BaAlH$_5$ (Pna2$_1$, No. 33) | evGW0 | calculated VBM–CBM gap 5.00 eV
Tl$_2$GeSe$_3$ (P-1, No. 2) | r²SCAN+rVV10 | B$_0$ 22 GPa
Zn$_8$SnSi$_7$Sb$_4$As$_{12}$ (P1, No. 1) | r²SCANh | calculated VBM–CBM gap 1.43 eV
Ag$_{16}$In$_7$SbB$_8$S$_{32}$ (I-4, No. 82) | HSE | calculated VBM–CBM gap 1.52 eV
Sr2InTaO6 (P21/c) | r²SCAN, Reuss's bound at 300 K | B$_R$ (300 K, r2SCAN) 154.9 GPa
K$_2$Zn$_4$Mn$_2$Si$_4$O$_{15}$ (Imm2, No. 44) | HSE | cell volume per atom 13.8 Å³ per atom [expt.: volume 13.65 Å³/atom (diffraction)]
Na$_2$AuSb$_2$ (Cmcm, No. 63) | r²SCAN+rVV10 | cell volume per atom 26.8 Å³ per atom
CuBC4N4 (P-43m), interstitial Cl | the study of a defect (r²SCAN, against HSE06's band edges) | defect formation energy E$_f$ (E$_F$ at midgap, most favorable chemical potentials) 1.81 eV | midgap interstitial formation energy E$_{form}$ relative to the elemental phase 0.61 eV
Hf$_4$C$_3$(001) slab (C2/c, No. 15) | the study of adsorption in HSE06 (starting from r²SCAN's structures) | CO adsorption energy (HSE06) -3.171 eV
Pb7CdSn8Te16 (Cm), no spin | HSEsol | density 7.43 g cm⁻³
Ba2BiInSe5 (Cmc21) | r²SCAN | high-frequency dielectric constant ε$_∞$ (r2SCAN) 7.35
chalcopyrite AgAlS2 (I-42d), (102) surface | r²SCAN | specific surface energy 0.62 J m-2
Mg$_3$Nb$_6$O$_{11}$(01-11) slab (P-3m1, No. 164) | r²SCAN (remark: may be polar) | specific surface energy 1.67 J m-2
Sc$_5$SiTe$_4$(001) slab (I4/m, No. 87) | r²SCAN (remark: on (001), next to Sc and Si) | ΔE‡_diss(H$_2$*, r²SCAN) 0.62 eV | H$_2$ dissociation barrier starting from the gas-phase molecule at the r2SCAN level 0.41 eV | E$_{FS}$(H$_2$ dissociation, adjacent fragments, r²SCAN) 0.12 eV | r2SCAN transition-state energy for H$_2$ dissociation 0.41 eV
AgHg$_2$GaS$_4$ (I-42m, No. 121) | r²SCAN+rVV10 | donor level depth E$_C$ − E$_D$ (hydrogenic model) 3.9 meV | effective donor Bohr radius a$_D$ 101.9 Å | effective static dielectric constant seen by a point charge 18.0
AgVTeO6 (P-31c) | r²SCAN | density 5.61 g cm⁻³ | formation energy with respect to competing phases 36 meV/atom | cohesive energy (E$_{coh}$) 4.39 eV per atom
Ag$_4$HgSi$_2$S$_7$(100) slab (Cc, No. 9) | r²SCAN | specific surface energy 0.30 J m-2
VCr$_2$C$_2$ (Cmcm, No. 63) | GGA-PBEsol | B$_0$ 317 GPa
Er$_2$FeCo$_2$ (Cmce, No. 64) | r²SCAN | formation energy per atom -0.13 eV per atom
CsGd$_2$CuS$_4$ (Cmcm, No. 63) | HSE | calculated VBM–CBM gap 1.96 eV
PdAuSb2 (P-3m1) | r²SCAN | magnetic moment per atom 0.00 μ_B/atom
HfTiN (Cmmm, No. 65) | r²SCAN, harmonic | lowest optical phonon frequency ω$_{opt}$(Γ) in r2SCAN (< 0 if imaginary) 57 cm-1 | r2SCAN frequency of the highest-lying Γ phonon before the LO-TO correction 597 cm-1 | lowest r2SCAN vibrational frequency among modes that double the unit cell (negative for an imaginary mode) 91 cm-1 | r2SCAN imaginary soft-mode frequency (most negative value, 0 if none) 0 cm-1 | highest phonon frequency calculated with r2SCAN 597 cm-1 | avg. phonon freq. (DFT, r2SCAN) 306 cm-1
CuBSeS (Cc, No. 9) | r²SCAN (remark: no self-trapped carrier was found) | E$_{ST}$ (hole) 0.00 eV
PrRhSi$_2$ (Cmcm, No. 63) | r²SCAN | density 6.60 g cm⁻³ | formation energy with respect to competing phases 1 meV/atom | density of states at the Fermi level 0.43 per eV per atom